[DFT-PBEsol] ruthenium nickel germanide (RuNiGe₂) (P4/mmm, No. 123), applied [110]–[001] shear of +1.8%: calculated VBM–CBM gap = 0.00 eV
[DFT (LDA)] Sn₂SiC (R3m, No. 160), pressure: 2 GPa: calculated VBM–CBM gap = 0.00 eV
[DFT-PBE] hafnium tantalum niobium carbide (HfTaNb₂C₄) (C2/m, No. 12), -3% biaxial strain parallel to (001): calculated VBM–CBM gap = 0.00 eV
[HSE06@PBE] zinc tin oxide (ZnSnO₃) (C2/m, No. 12): calculated VBM–CBM gap = 2.58 eV [lab value: ZnSnO3 (R-3): optical gap 3.7 eV (at an unstated temperature, by optical absorption)]